| crystal | space group | case | theory | remark | result | measured |
|---|---|---|---|---|---|---|
| Cr₄Mo₂V₃ | P3̄m1 | under an applied pressure of 20 GPa | PBEsol | - | density of states within about 0.2 eV of the Fermi level 0.540 states/eV per atom | - |
| D022 Pt₃V | - | - | WC | - | magnetic moment 0.14 μB/atom | saturation moment per atom = 0.025 μB (4.2 K, high-field magnetization to 150 kOe) |
| TiC | P6₃/mmc | - | PBEsol | - | density of states within about 0.2 eV of the Fermi level 0.259 states/eV per atom; mean Fermi velocity 4.336 10⁵ m/s | - |
| B2 PdAl | Pm-3m | -1% uniaxial strain along [111] | r2SCAN | - | volume 14.1 Å³/atom | - |
| In₄Au₃Co | P3̄m1 | - | PBEsol | - | formation energy -0.13 eV/atom | - |
| BiPd₂ | Cmc2₁ | in the unit cell of Pd₂Sb | optB88-vdW | - | density of states within about 0.4 eV of the Fermi level 0.327 states/eV per atom | - |
| Al₃PAs₂ | P3̄m1 | - | PBEsol | - | volume 17.4 Å³/atom | - |
| Mn₂HfCa₃O₉ | P3̄m1 | in the unit cell of Sr₃HfMn₂O₉ | TASK | doubtful | electron effective mass 0.76 m_e | - |
| Lu6TeO12 | R-3 | - | HSE06 | - | density 9.196 g/cm³; mean distance to the nearest neighbour 2.072 Å; lattice constant a 9.660 Å; lattice constant c 9.180 Å; mean distance from the Lu site to its 6 nearest neighbours 2.259 Å | - |
| CH2Br2 | C2/c | - | GW (G₀W₀@HSE06) | - | computed band gap 7.59 eV | - |
| Al₃Cu₃Ru₄ | Cm | - | r2SCAN | - | formation energy -0.17 eV/atom | - |
| AgNa₄I₅ | R3̄m | - | r2SCAN | - | hole mass (harmonic mean over directions) 1.125 m_e | - |
| Li3NbO4 | C2/m | - | QSGW | - | computed smallest direct gap 5.400 eV | - |
| In4Al2N3Sb3 | P3m1 | - | PBEsol | - | formation energy -0.05 eV/atom | - |
| Cd₃BeS₄ | I4̄2m | - | CAM-B3LYP | - | computed band gap 5.39 eV | - |
| Al₂In₄PSb₅ | P3m1 | - | PET-OMAD-S (machine-learned potential) | - | volume 31.0 Å³/atom | - |
| PtFeHfSi₂ | I4̄m2 | in the unit cell of HfFeNiSi₂ | PBEsol | - | density of states within about 0.2 eV of the Fermi level 0.396 states/eV per atom; shear modulus (Hill average) 125.6 GPa; Young's modulus (Hill average) 330.9 GPa; elastic constant C11 417.5 GPa; elastic constant C12 252.9 GPa; elastic constant C13 219.4 GPa | - |
| C₄H₅NO₄S | P1̄ | +1% (100) biaxial strain | r²SCAN+D3(BJ) | - | energy relative to the unstrained cell 0.075 meV/atom; mean in-plane stress, positive in tension 0.134 GPa | - |
| NiSeO₄ | Cmcm | - | r2SCAN | not the ground state | volume 11.6 Å³/atom | volume = 11.58 Å³/atom (diffraction) |
| C12H8AgN5O3 | C2 | at 4.5 GPa | rVV10 | - | computed band gap 1.38 eV | - |
| YNi2Ga2 | Fddd | - | PBEsol | - | volume 16.3 Å³/atom | - |
| NbLiTe₂ | P6₃/mmc | - | WC | without LO-TO splitting | highest zone-center phonon 355 cm-1 | - |
| Zr₂LaNaO₆ | R3 | -0.75% [11̄00] uniaxial strain | PET-MAD-S 1.6 (machine-learned potential) | - | energy relative to the unstrained cell 0.423 meV/atom; uniaxial stress, positive in tension -1.415 GPa | - |
| TiPtGe | P4/nmm | +0.75% biaxial strain in the (001) plane | LDA (VWN) | - | computed band gap 0.00 eV | - |